Simulation summary

crystal & symmetry & system & functional & remark & result & experiment \\
\hline
Rb$_{2}$MnCl$_{4}$Br$_{2}$ & No. 139 & on the lattice of K2MnCl4Br2 & DFT-HSE06 & - & largest on-site spin moment 3.312 μB & - \\
LaGaAl$_{3}$ & No. 107 & - & DFT-PBEsol & - & E$_{f}$ -0.43 eV/atom & - \\
RbIn$_{2}$ & No. 74 & - & DFT (LDA) & - & mean atomic volume 31.2 Å³ per atom & - \\
YScAu & I4mm & - & SevenNet-l3i5 (machine-learned potential) & - & wavenumber of the lowest-lying optical phonon at the Brillouin zone centre (negative if imaginary) 67.44 cm^-1 & - \\
CrAuSe$_{4}$ & No. 10 & - & DFT-r2SCAN & - & calculated bandgap 0.17 eV & - \\
CoNi$_{2}$Ru & No. 139 & - & DFT-HSE06 & - & E$_{f}$ 0.53 eV/atom & - \\
Pb4Cd2S3Se3 & C2/m & +2.25% uniaxial strain along [010], other dimensions held & DFT-PBEsol & - & energy relative to the unstrained structure 3.876 meV atom⁻¹; uniaxial stress σ (positive in tension) 2.153 GPa & - \\
Mo$_{2}$Si$_{2}$C & No. 194 & - & PET-OMAD-S (machine-learned potential) & - & B$_{0}$ 179 GPa & - \\
TiMoCu$_{6}$ & No. 123 & - & DFT-PBEsol & - & volumetric mass density 8.604 g/cc; ⟨d$_{NN}$⟩ 2.560 Å; lattice parameter along the a axis 4.419 Å; length of lattice vector c 5.190 Å; avg. NN distance at the Cu site (12 neighbors) 2.661 Å & - \\
CsO & Cmce & +1.5% uniaxial strain along [010] & DFT-r2SCAN & - & first-shell O bond distance (max.) 1.495 Å; mean strain normal to the load axis -0.402 % & - \\
Hg$_{2}$SSe & No. 186 & - & PET-OMAD-S (machine-learned potential) & - & Hill shear modulus 13.99 GPa; isotropic Young's modulus in the Voigt–Reuss–Hill (VRH) scheme 38.58 GPa; elastic constant C$_{11}$ 72.67 GPa; elastic constant C$_{12}$ 47.54 GPa; elastic constant C$_{13}$ 38.55 GPa; elastic constant C$_{33}$ 84.16 GPa & - \\
TiAl3-type Pd$_{3}$In & - & at 7.5 GPa & optB88-vdW & without LO-TO splitting & highest optical phonon frequency at Γ 214 cm^-1 & - \\
Zn5S2SeTe2 & Cm & -1% biaxial strain in the (001) plane & Stillinger-Weber (force field) & - & energy relative to the unstrained structure 2.035 meV atom⁻¹; direction-averaged in-plane stress σ$_{ip}$ (positive for tension) -1.387 GPa & - \\
FeAu$_{7}$ & No. 225 & - & MACE-MPA-0 (machine-learned potential) & not the ground state & Hill shear modulus 19.91 GPa; isotropic Young's modulus in the Voigt–Reuss–Hill (VRH) scheme 56.71 GPa; elastic constant C$_{11}$ 140.4 GPa; elastic constant C$_{12}$ 116.5 GPa; elastic constant C$_{44}$ 28.10 GPa; Hill-averaged Poisson ratio 0.424 & - \\
RuAuZnSn & No. 216 & - & DFT-HSE06 & doubtful: differences from other cells or methods may come from unequal k-meshes, smearings or other settings; without LO-TO splitting & highest optical phonon frequency at Γ 163 cm^-1 & - \\
zinc-blende InP & - & +1.6% uniaxial strain along [110] & r2SCAN0 & - & calculated lowest direct bandgap 2.160 eV & unstrained InP (cubic (-43m), F-43m): band gap = 1.35 eV \\
Na$_{2}$TlNbO$_{4}$ & No. 121 & -3% biaxial strain in the (001) plane & DFT-HSE06 & - & calculated bandgap 4.38 eV & - \\
MgZnS2 & I-42d & - & HSE06+BSE & - & refractive index at λ = 589 nm from the Bethe–Salpeter equation 2.382 & - \\
Zr$_{2}$TiN & No. 194 & - & DFT-PBEsol & - & elastic constant C$_{33}$ 253.0 GPa; elastic constant C$_{44}$ 56.80 GPa; Hill-averaged Poisson ratio 0.287; longitudinal wave velocity of the polycrystalline aggregate 6.142 km/s; transverse sound velocity v$_{t}$ of the polycrystalline aggregate 3.358 km/s; Debye temperature from elastic wave velocities 439.3 K & - \\
TiW$_{2}$Pt$_{2}$Al$_{3}$ & No. 99 & - & MACE-MPA-0 (machine-learned potential) & without LO-TO splitting & highest optical phonon frequency at Γ 310 cm^-1 & - \\
Rb$_{3}$TaS$_{2}$Se$_{2}$ & No. 42 & - & DFT-r2SCAN & - & calculated bandgap 2.74 eV & - \\
NbTaC$_{2}$ & No. 99 & - & optB88-vdW & - & average DOS within approximately ±0.4 eV of the Fermi level 0.325 states/eV per atom & - \\
CrFeCoSn & No. 216 & - & DFT-PBEsol & doubtful & average DOS within approximately ±0.2 eV of the Fermi level 1.428 states/eV per atom; Fermi-surface average of v$_{F}$ 1.154 10⁵ m/s; Hill shear modulus 59.97 GPa; isotropic Young's modulus in the Voigt–Reuss–Hill (VRH) scheme 160.8 GPa; elastic constant C$_{11}$ 215.4 GPa; elastic constant C$_{12}$ 144.3 GPa & - \\
Cd$_{7}$HgS$_{8}$ & No. 156 & - & DFT-r2SCAN & - & wavenumber of the lowest-lying optical phonon at the Brillouin zone centre (negative if imaginary) 17.90 cm^-1; average lattice thermal conductivity at 300 K 3.936 W/mK; κ$_{ph}$(300 K) perpendicular to the c axis 4.781 W/mK; c-axis lattice thermal conductivity at 300 K 2.244 W/mK; lattice thermal conductivity (κ$_{xx}$ + κ$_{yy}$ + κ$_{zz}$)/3 at 300 K with one isotope per element 4.062 W/mK & - \\
MnNi$_{2}$ & No. 227 & - & r2SCAN+rVV10 & not the ground state & magnetic moment 1.73 μB per atom & - \\
TiS3 & Cmcm & -1.5% biaxial strain in the (010) plane & PET-MAD-S 1.6+D3(BJ) (machine-learned potential) & - & mean atomic volume 18.2 Å³ per atom & unstrained TiS3 (P21/m): volume = 18.12 Å³/atom (293 K, diffraction) \\
CdZnSSe & No. 160 & - & DFT-PBEsol & - & mean atomic volume 23.4 Å³ per atom & - \\
PtAl$_{6}$ & No. 12 & - & DFT-HSE06 & - & average DOS within approximately ±0.2 eV of the Fermi level 0.263 states/eV per atom; Hill shear modulus 43.30 GPa; isotropic Young's modulus in the Voigt–Reuss–Hill (VRH) scheme 114.4 GPa; Hill-averaged Poisson ratio 0.321; longitudinal wave velocity of the polycrystalline aggregate 5.497 km/s; transverse sound velocity v$_{t}$ of the polycrystalline aggregate 2.823 km/s & - \\
Cu$_{3}$Sc$_{3}$SiSe$_{8}$ & No. 81 & -1.2% biaxial strain in the (001) plane & DFT-HSE06 & - & calculated lowest direct bandgap 2.562 eV; energy relative to the unstrained structure 0.666 meV atom⁻¹; direction-averaged in-plane stress σ$_{ip}$ (positive for tension) -0.350 GPa & - \\
TaMoNb$_{4}$W$_{6}$ & No. 139 & - & SG4 & - & B$_{0}$ 262 GPa & - \\
B$_{5}$N$_{3}$P$_{2}$ & No. 44 & - & PBEsol+SOC & - & calculated bandgap 0.00 eV & - \\
monoclinic HfO$_{2}$ & - & -1% biaxial strain in the (010) plane & PET-OMat-S (machine-learned potential) & - & average lattice thermal conductivity at 300 K 10.95 W/mK; lattice thermal conductivity (κ$_{xx}$ + κ$_{yy}$ + κ$_{zz}$)/3 at 300 K with one isotope per element 10.99 W/mK & unstrained HfO2 (monoclinic, P21/c): thermal conductivity = 1.14 W/(m K) \\